First-principles data

With DFT-PBE, we obtain for MoGeSi (I4mm) a lattice constant a of 3.277 Å, a lattice constant c of 8.081 Å, a density of 7.526 g/cm³, a mean distance to the nearest neighbour of 2.634 Å and a mean distance from Mo to its 10 nearest neighbours of 2.677 Å.

With DFT-PBEsol, we obtain for P<sub>S</sub> in rhombohedral PbSnS<sub>2</sub> (R-3m, no. 166) (1-in-14 replacement) a lattice constant a of 4.105 Å, a lattice constant c of 20.20 Å, a mean distance from the doped site to its 6 nearest neighbours of 2.830 Å and a change in volume per atom of 0.096 %.

With DFT-PBEsol, we obtain for GeSe2 (Fdd2) a lattice constant a of 12.40 Å, a lattice constant b of 23.55 Å, a lattice constant c of 7.081 Å, a density of 4.445 g/cm³, a mean distance to the nearest neighbour of 2.374 Å and a shortest distance between two atoms of 2.368 Å. As measured, GeSe2 (amorphous) has a density of 4.16 g/cm³ (293 K).

Calculations on hexagonal TiSiO<sub>4</sub> (titanium orthosilicate) (P-6m2, no. 187) with DFT (LDA) yield a lattice constant a of 5.553 Å and a lattice constant c of 9.014 Å.

With DFT-PBEsol, we obtain for Pb (Fm-3m) a lattice constant a of 4.935 Å, a density of 11.45 g/cm³, a mean distance to the nearest neighbour of 3.489 Å and a mean distance from Pb to its 12 nearest neighbours of 3.489 Å. In the lab, it shows a = 4.95 Å (fcc (A1), 293 K, 99.99% purity, X-ray diffraction) and a density of 11.36 g/cm³ (fcc, 293 K).

With PBE+D3(BJ), we obtain for As<sub>Se</sub> (next to 3 Ta) in hexagonal TaMoSe<sub>4</sub> (P-6m2, no. 187) (1-in-16 replacement) a lattice constant a of 3.349 Å, a lattice constant c of 12.63 Å, a mean distance from the doped site to its 3 nearest neighbours of 2.587 Å and a change in volume per atom of -0.502 %.

Calculations on monoclinic ordered In<sub>0.2</sub>Al<sub>0.8</sub>P (Cm, no. 8) with DFT-PBE yield a lattice constant a of 6.842 Å, a lattice constant b of 3.960 Å, a lattice constant c of 16.31 Å, a density of 2.865 g/cm³, a mean distance to the nearest neighbour of 2.394 Å and a mean distance from In to its 4 nearest neighbours of 2.516 Å.

With DFT-r2SCAN, we obtain for C<sub>N</sub> (next to 4 Ga) in tetragonal ordered In<sub>0.2</sub>Ga<sub>0.8</sub>N (I-4, no. 82) (1-in-15 replacement) a lattice constant a of 7.306 Å, a lattice constant c of 4.598 Å, a mean distance from the doped site to its 4 nearest neighbours of 1.985 Å and a change in volume per atom of 0.772 %.

Calculations on Pt8Ge3Si5 (Pm) with DFT-r2SCAN yield a lattice constant a of 5.695 Å, a lattice constant b of 7.251 Å and a lattice constant c of 6.050 Å.

Calculations on Sc3InN4 (I4/mmm) with DFT-r2SCAN yield a lattice constant a of 4.547 Å, a lattice constant c of 9.123 Å, a density of 5.382 g/cm³, a mean distance to the nearest neighbour of 2.248 Å and a shortest distance between two atoms of 2.203 Å.

With DFT-PBE, we obtain for TiFeO3 (R3c) a lattice constant a of 5.114 Å and a lattice constant c of 13.80 Å. Experimentally, it has a = 5.124, c = 13.733 Å (LiNbO3-type, natural grains in shocked meteorite, electron diffraction).

Calculations on tetragonal ordered Ge<sub>2.5</sub>Si<sub>0.5</sub>N<sub>4</sub> (I-4, no. 82) with DFT-PBEsol yield a lattice constant a of 6.770 Å and a lattice constant c of 6.712 Å.

Calculations on Fe substituting for Ni (site 3 of 3) in NiCu (P-6m2) (6.67% Fe) with DFT-PBEsol yield a lattice constant a of 2.474 Å, a lattice constant c of 20.51 Å and a mean distance from the doped site to its 12 nearest neighbours of 2.497 Å.

Calculations on WN (P63/mmc) with DFT-PBEsol yield a lattice constant a of 2.831 Å and a lattice constant c of 11.49 Å.

With DFT-PBEsol, we obtain for Na substituting for Mg in MgIn2S4 (I41/amd) (1 in 4) a lattice constant a of 7.589 Å, a lattice constant c of 10.99 Å, a mean distance from the doped site to its 4 nearest neighbours of 2.600 Å and a change in volume per atom of 1.647 %.

Calculations on Ga3AlAs3Sb (Cm) with DFT-PBEsol yield a lattice constant a of 13.60 Å, a lattice constant b of 4.100 Å, a lattice constant c of 7.100 Å, a density of 4.965 g/cm³, a mean distance to the nearest neighbour of 2.481 Å and a β of the conventional cell of 100.0 °.

With DFT-PBEsol, we obtain for Mn<sub>Li</sub> (2-fold site) in hexagonal Li<sub>3</sub>N (trilithium nitride) (P6/mmm, no. 191) (+1% (0001) epitaxial strain, dopant fraction 1/24) a lattice constant a of 3.645 Å, a lattice constant c of 3.840 Å, a mean distance from the doped site to its 2 nearest neighbours of 1.880 Å and a change in volume per atom of -0.129 %.

Calculations on Cu substituting for Fe in C15 LuFe2 (Fd-3m) (6.25% Cu) with DFT-PBE yield a lattice constant a of 7.183 Å, a mean distance from the doped site to its 6 nearest neighbours of 2.593 Å and a change in volume per atom of 1.524 %.

With DFT-r2SCAN, we obtain for Sn substituting for In (site 2 of 3) in In5AlAs4P2 (Pmm2) (1 in 10) a lattice constant a of 4.205 Å, a lattice constant b of 12.83 Å, a lattice constant c of 5.966 Å, a mean distance from the doped site to its 4 nearest neighbours of 2.655 Å and a change in volume per atom of 1.267 %.

With DFT-PBEsol, we obtain for N<sub>O</sub> (next to 2 Hf) in tetragonal ordered Hf<sub>0.5</sub>Zr<sub>0.5</sub>O<sub>2</sub> (P-4m2, no. 115) (doped with 6.25% nitrogen and biaxially strained by -1% in the (001) plane) a lattice constant a of 3.533 Å, a lattice constant c of 5.224 Å, a mean distance from the doped site to its 2 nearest neighbours of 2.094 Å and a change in volume per atom of 0.697 %.

With DFT-PBE, we obtain for CaMg2S3O12 (P63/m) a lattice constant a of 8.540 Å and a lattice constant c of 7.413 Å.

With PBE+D3(BJ), we obtain for TiSnS4 (C2/m) a lattice constant a of 12.66 Å, a lattice constant b of 3.523 Å, a lattice constant c of 6.242 Å, a density of 3.999 g/cm³, a mean distance to the nearest neighbour of 2.468 Å and a β of the conventional cell of 118.4 °.

Calculations on monoclinic Rb<sub>2</sub>TeSe<sub>4</sub> (C2/m, no. 12) with DFT-r2SCAN yield a lattice constant a of 11.15 Å, a lattice constant b of 8.675 Å, a lattice constant c of 5.327 Å and a β of the conventional cell of 115.4 °.

Calculations on orthorhombic ordered Ta<sub>0.25</sub>Nb<sub>0.75</sub>Al<sub>3</sub> (Pmmm, no. 47) with DFT-PBE yield a lattice constant a of 3.852 Å, a lattice constant b of 7.706 Å and a lattice constant c of 8.616 Å.

Calculations on In substituting for Si (site 1 of 2) in MgZnSi2O6 (R3) (1 in 8) with DFT (LDA) yield a lattice constant a of 4.798 Å, a lattice constant c of 13.58 Å, a mean distance from the doped site to its 6 nearest neighbours of 2.095 Å and a change in volume per atom of 3.657 %.

With DFT (LDA), we obtain for monoclinic cobalt monogermanide a lattice constant a of 11.44 Å, a lattice constant b of 3.672 Å, a lattice constant c of 4.821 Å, a density of 8.753 g/cm³, a mean distance to the nearest neighbour of 2.342 Å and a β of the conventional cell of 99.49 °. As measured, it has a = 11.65, b = 3.807, c = 4.945 Å (on the paper's own axes) and a density of 8.24 g/cm³ (Ni3Sn4 type, pycnometric).

With DFT-PBEsol, we obtain for a (010) film of PtNiSi2 (about 12 Å thick (on the ordered crystal's own axes)) a lattice constant a of 3.449 Å, a lattice constant b of 5.345 Å, a mean distance to the nearest neighbour of 2.312 Å and a height between the outermost atoms of 10.25 Å.

Calculations on TiTa3NbC5 (Imm2) with DFT-PBE yield a lattice constant a of 3.155 Å, a lattice constant b of 4.444 Å, a lattice constant c of 15.76 Å, a density of 11.18 g/cm³, a mean distance to the nearest neighbour of 2.213 Å and a shortest distance between two atoms of 2.197 Å.

With DFT-r2SCAN, we obtain for Mg<sub>Cu</sub> in stannite-type copper cadmium tin sulphide (25% Mg-doped) a lattice constant a of 5.656 Å, a lattice constant c of 11.15 Å, a mean distance from the doped site to its 4 nearest neighbours of 2.452 Å and a change in volume per atom of 5.168 %.

With DFT-r2SCAN, we obtain for Ge substituting for Sn in chalcopyrite CdSnAs2 (I-42d) (1 in 8) a lattice constant a of 6.136 Å, a lattice constant c of 11.92 Å, a mean distance from the doped site to its 4 nearest neighbours of 2.468 Å and a change in volume per atom of -1.394 %.

Calculations on a potassium-for-rubidium substitution in CsRbNiF6 (F-43m, No. 216) (1 in 4) with DFT-PBEsol yield a lattice constant a of 8.643 Å, a mean distance from the doped site to its 12 nearest neighbours of 3.047 Å and a change in volume per atom of -0.738 %.

With DFT-PBEsol, we obtain for rhombohedral ordered Ge<sub>0.25</sub>Si<sub>0.75</sub> (R3m, no. 160) a lattice constant a of 3.889 Å and a lattice constant c of 38.06 Å.